First-principles data

At the DFT (PBEsol) level, β-silicon nitride [P6<sub>3</sub>/m, No. 176] shows a lowest Γ-point phonon frequency excluding acoustic modes (imaginary reported as negative) of 174.0 cm⁻¹ and an orientationally averaged electronic relative permittivity ε<sub>r</sub>,∞ of 4.317. Measurements on it find an electronic permittivity of 4.